## Cu2MnGeS4 in I-42m
SCAN results
largest spin moment on one atom: 4.357 μB
experiment: Cu2MnGeS4 (Pmn21): ordered moment = 4.3 μB (for Mn, neutron diffraction)

## CaZnSi in P6_3/mmc, -0.75% biaxial strain parallel to (0001)
DFT-HSE06 results
density of states within about 0.2 eV of the Fermi level: 0.113 states/eV per atom

## CsWSO6 in P312
PET-OMat-S (machine-learned potential) results
elastic constant C44: 12.43 GPa
Poisson's ratio (Hill average): 0.333
longitudinal speed of sound in a polycrystal: 4.334 km/s
transverse speed of sound in a polycrystal: 2.167 km/s
elastic Debye temperature: 284.9 K

## Mg2Y3In in Cmmm
DFT-PBEsol results
density: 4.566 g/cm³
mean distance to the nearest neighbour: 3.214 Å
lattice constant a: 5.258 Å
lattice constant b: 15.88 Å
lattice constant c: 3.747 Å
mean distance from the Y site to its first shell of neighbours: 3.334 Å